Hf2 N1 Zn1 in #166 was studied in HSE06 (remark: without LO-TO splitting), where its highest-frequency Γ mode without LO–TO splitting equals 543 cm⁻¹. Cd1 F6 Si1 in #148 (+2% biaxial strain in the (10-10) plane, other dimensions held) was studied in HSE06+BSE, where its lowest direct exciton binding energy equals 1.641 eV, its lowest bright exciton energy equals 6.183 eV and its real part of the complex refractive index at 589 nm with excitonic effects equals 1.453. Within rMS-RPBEl, Cu3 Pd1 in #25 (remark: doubtful: it includes the strain energy of another functional's geometry) is found to have a formation energy from the elements of -0.06 eV atom⁻¹. Ba2PoTe in P4/mmm was studied in PBEsol, where its mean electronic dielectric constant ε_∞ equals 6.679 and its isotropically averaged refractive index n(λ → ∞) equals 2.584. Y2Sc2AlN5 in R3m (+1% uniaxial strain along [1-100]) was studied in PBEsol, where its elastic strain energy equals 1.045 meV/atom and its uniaxial stress (+ tensile, − compressive) equals 2.802 GPa. rock-salt InAs in Fm-3m (-2% biaxial strain in the (001) plane) was studied in GFN1-xTB (tight binding), where its elastic strain energy equals 14.85 meV/atom and its direction-averaged in-plane stress σ_ip (positive for tension) equals -6.507 GPa. K4 Li4 S3 Se1 in #107 was studied in PET-OMAD-S (machine-learned potential), where its isotropic aggregate V_S equals 2.745 km s⁻¹ and its Debye temperature derived from elastic moduli equals 325.1 K. Within PBEsol, In2Al3P2Sb3 in R3m (remark: without LO-TO splitting) is found to have a highest-frequency Γ mode without LO–TO splitting of 423 cm⁻¹. Within HSE06, WP in P63/mmc (started as wurtzite) is found to have a theoretical E_g of 0.00 eV. Measurements on WP (B31, Pnma) find a band gap of 0 eV (a metal, no gap). tellurium disulfide in #166 (-1% biaxial strain in the (0001) plane) was studied in DD-PBE0, where its theoretical smallest valence-to-conduction band gap at the same k-point equals 0.963 eV. Within SevenNet-l3i5 (machine-learned potential), Nb1 V1 W1 in #107 is found to have a G_H of 34.73 GPa, a VRH-averaged elastic modulus E of 98.81 GPa, a stiffness matrix element C11 of 268.3 GPa, a stiffness matrix element C12 of 174.7 GPa, a stiffness matrix element C13 of 190.7 GPa and a stiffness matrix element C33 of 261.6 GPa. NaSr2AcTe2Se2 in P2/m was studied in MS-B86bl, where its formation energy from the elements equals -1.75 eV atom⁻¹. Ca1 La2 O6 Zr1 in #148 was studied in vdW-DF-cx+U+SOC (remark: doubtful), where its CBM effective mass equals 2.92 m0. ordered ScTe₀.₅Se₀.₅ in #187 was studied in rev-vdW-DF2, where its near-Fermi-level density of states (DOS, window half-width ≈ 0.2 eV) equals 0.744 states/eV per atom and its avg. Fermi velocity v_F equals 2.746 10⁵ m/s. Cd4 Mg3 S5 Se2 in #160 was studied in MACE-MPA-0 (machine-learned potential), where its G_H equals 15.65 GPa, its VRH-averaged elastic modulus E equals 42.42 GPa, its stiffness matrix element C11 equals 71.90 GPa, its stiffness matrix element C12 equals 43.23 GPa, its stiffness matrix element C13 equals 32.22 GPa and its stiffness matrix element C33 equals 80.33 GPa. P1 Sb1 Si1 Zn1 in #9 was studied in r2SCAN, where its density ρ equals 4.488 g/cc, its mean NN distance equals 2.373 Å, its a equals 8.096 Å, its unit-cell parameter b equals 8.101 Å, its unit cell dimension c equals 6.800 Å and its conventional unit cell angle β equals 125.2 deg. Within PBEsol+D3(BJ), Ca1 Cd3 in #221 is found to have a near-Fermi-level density of states (DOS, window half-width ≈ 0.2 eV) of 0.564 states/eV per atom and an avg. Fermi velocity v_F of 8.007 10⁵ m/s. Cd3 Hg1 S2 Te2 in #160 was studied in Stillinger-Weber (force field), where its G_H equals 23.22 GPa, its VRH-averaged elastic modulus E equals 60.04 GPa, its stiffness matrix element C11 equals 76.45 GPa, its stiffness matrix element C12 equals 30.56 GPa, its stiffness matrix element C13 equals 32.47 GPa and its stiffness matrix element C33 equals 93.05 GPa. Li2ScMnSe4 in P2/m was studied in r2SCAN, where its mean bond length at the Li site for 6-fold coordination equals 2.755 Å. Within SCAN0, ferroelectric LiTaO3 in R3c (-0.8% biaxial strain in the (10-10) plane) is found to have a theoretical E_g of 6.43 eV. In the lab, unstrained LiTaO3 (R3c) shows a band gap of 4.7 eV. Within MACE-MPA-0 (machine-learned potential), Fe6TlGe in P4/mmm is found to have a mean atomic volume of 13.3 Å³/atom. B1 Ba3 N3 in #123 was studied in HSE06, where its theoretical smallest valence-to-conduction band gap at the same k-point equals 1.431 eV. Within PET-MAD-S 1.6+D3(BJ) (machine-learned potential), Ac1 F6 Ga1 in #166 is found to have a stiffness matrix element C44 of 42.02 GPa, a Poisson's ratio ν_H in the Hill approximation of 0.286, an isotropic aggregate V_P of 5.182 km s⁻¹, an isotropic aggregate V_S of 2.837 km s⁻¹ and a Debye temperature derived from elastic moduli of 405.6 K. Within r2SCAN, ordered InTe₀.₅S₀.₅ in #31 (-1% uniaxial strain along [001]) is found to have an a of 4.207 Å, a unit-cell parameter b of 5.252 Å, a unit cell dimension c of 10.94 Å, a density ρ of 5.349 g/cc, a mean NN distance of 2.616 Å and a min. S–1NN distance of 2.518 Å. As1 Rh1 Te1 in #31 was studied in LDA, where its near-Fermi-level density of states (DOS, window half-width ≈ 0.2 eV) equals 0.129 states/eV per atom. Au3AgBi2 in I4/mmm was studied in OFR2, where its theoretical E_g equals 0.00 eV. Within LDA, HgSe in Pnma (-2.25% biaxial strain in the (100) plane, other dimensions held) is found to have an elastic strain energy of 8.155 meV/atom and a direction-averaged in-plane stress σ_ip (positive for tension) of -2.415 GPa. Within LDA+SOC, Al4 B1 In1 P6 in #156 (on the lattice of InAl4BAs6) is found to have a theoretical smallest valence-to-conduction band gap at the same k-point of 0.188 eV. kesterite copper zinc tin selenide in #82 was studied in r2SCAN, where its mean atomic volume equals 23.1 Å³/atom. In the lab, Cu2ZnSnSe4 (I-42m) shows a volume of 22.93 Å³/atom (diffraction). Within PBEsol, Au2 Sb1 Sn1 in #166 is found to have a Debye temperature derived from elastic moduli of 142.8 K. Within HSE12s+SOC, C49 zirconium disilicide is found to have a near-Fermi-level density of states (DOS, window half-width ≈ 0.2 eV) of 0.207 states/eV per atom. Mg1 Pd1 Pt1 Sn1 in #216 (on the lattice of MgPtPdAl) was studied in PBEsol, where its room-temperature resistivity equals 8.5 μΩ cm.